According to vdW-DF-cx, Hf₂ZrS₆ (#148) ((0001) biaxial strain, ε = +2%) has an E_strain of 8.967 meV atom⁻¹ and a direction-averaged in-plane stress σ_ip (positive for tension) of 3.221 GPa.
According to GFN1-xTB (tight binding), GeSi11 (Pmm2) (+1% uniaxial strain along [010]) has a cell volume per atom of 22 Å^3/atom.
At the DFT-r2SCAN level, LiV₂Bi₃O₈ (#8) shows a maximum local spin moment of 2.550 μB.
According to HSE06@PBE, MgZn₂O₃ (#146) (at p = 15 GPa) has a theoretical minimum direct band gap of 3.635 eV. Experiment gives MgZn2O3 (alloy, P63mc) a band gap of 3.99 eV (film, optical transmission).
At the PBE+D3(BJ) level, rock-salt LiBr (Fm-3m) (at 0.5 GPa) shows a m_e* of 0.35 m0.
At the SevenNet-0 (machine-learned potential) level, Li₂NbOsO₆ (#146) ((0001) biaxial strain, ε = -2.4%) shows an E_strain of 6.522 meV atom⁻¹ and a direction-averaged in-plane stress σ_ip (positive for tension) of -4.136 GPa.
At the DFT-PBEsol level, AgCuAl3 (P3m1) shows an electronic DOS in a window of about ±0.2 eV centered on the Fermi energy of 0.289 states/eV per atom, a direction-averaged ω_p of 6.046 eV, an intraband plasma frequency ω_p (E ∥ ab) of 6.225 eV, a c-axis Drude plasma frequency of 5.672 eV, a product of resistivity and electron mean free path, averaged over directions of 12.80 10⁻¹⁶ Ω m² and an in-plane ρ_0 × λ (⊥ c) of 12.39 10⁻¹⁶ Ω m².
At the DFT-PBE level, SrCaFeNbO6 (F-43m) shows a ΔH_f of -2.5 eV/atom.
At the rev-vdW-DF2 level, a 2D sheet of GeSe shows a valence band maximum below the vacuum level of 4.7 eV.
According to MACE-MPA-0 (machine-learned potential), TiMoCo₆ (#187) ((0001) biaxial strain, ε = +1.2%) has an E_strain of 4.141 meV atom⁻¹ and a direction-averaged in-plane stress σ_ip (positive for tension) of 4.684 GPa.
At the DFT-PBEsol level, Nb2AsP (Imm2) (+1.5% uniaxial strain along [001]) shows a longest As bond length in the first coordination shell of 2.612 angstrom and a mean lateral strain ε_lat of -0.397 %.
According to SevenNet-0 (machine-learned potential), MoO₂ (#164) (remark: doubtful: it includes the strain energy of another functional's geometry) has a total energy with respect to the Fd3̄m structure of -28.03 meV atom⁻¹.
According to rSCAN, GaAl (#166) (remark: doubtful: the k-mesh, or the interpolation on it, may be too coarse) has a cell volume per atom of 17 Å^3/atom.
At the DFT-PBE level, Mg3Sn2Se2Te3 (I4mm) (at 2 GPa) shows a unit-cell parameter a of 4.215 angstrom, a c of 29.57 angstrom, a density of 5.381 g/cc, an average nearest-neighbour interatomic distance of 2.850 angstrom and an avg. NN distance at the Mg site (6 neighbors) of 2.962 angstrom.
According to PW91, InCu (Pm-3m) has an electronic DOS in a window of about ±0.2 eV centered on the Fermi energy of 0.407 states/eV per atom and a Fermi velocity averaged over the Fermi surface of 11.26 10⁵ m/s.
According to PET-MAD-S 1.6 (machine-learned potential), ZrW₂ (#227) (ε_[111] = +2.4%, uniaxial) has an E_strain of 9.064 meV atom⁻¹ and a σ (uniaxial, tension positive) of 6.470 GPa.
At the PBE+D3 level, rock-salt AgCl shows a cell volume per atom of 21 Å^3/atom. In experiments on it, the volume is 21.33 Å³/atom (diffraction).
At the DFT (LDA) level, a 2D sheet of SnMoSe₄ (in the SnMoS₄ lattice) shows an electronic DOS in a window of about ±0.2 eV centered on the Fermi energy of 0.367 states/eV per atom.
According to DFT-r2SCAN, PbSi₃C₂Ge₂ (#35) has a cell volume per atom of 17 Å^3/atom.
According to SCAN, CoAg (#187) (spin-polarized, FM) has a ΔH_f of 0.4 eV/atom.
At the DFT-PBEsol level, HfO2 (P42/nmc) (+3% biaxial strain in the (001) plane, other dimensions held) shows a lowest optical phonon frequency at Γ (imaginary shown as negative) of -80.12 cm⁻¹ and an average ε_∞ of 5.151. In the lab, unstrained HfO2 (phase not stated) shows an electronic permittivity of 4 (from refractive index squared).
At the LAK level, Sr₂ZrSnO₆ (#124) (remark: doubtful: it includes the strain energy of another functional's geometry) shows a relative energy vs. I4/m ordering of 7.605 meV atom⁻¹.
According to DFT-PBEsol, Ti₂MoN₃ (#164) (at p = 5 GPa) has a unit-cell parameter a of 2.940 angstrom, a c of 7.459 angstrom, a density of 6.950 g/cc, an average nearest-neighbour interatomic distance of 2.092 angstrom, a shortest N nearest-neighbour distance of 2.075 angstrom and a longest N bond length in the first coordination shell of 2.150 angstrom.
According to DFT-PBEsol, PdTe₂ (#205) (remark: doubtful: differences from other cells or methods may come from unequal k-meshes, smearings or other settings) has a Voigt–Reuss–Hill shear modulus of 29.34 GPa, a Hill Young's modulus E_H of 79.47 GPa, an elastic stiffness constant C11 of 131.2 GPa, an elastic stiffness constant C12 of 70.57 GPa and an elastic stiffness constant C44 of 28.70 GPa.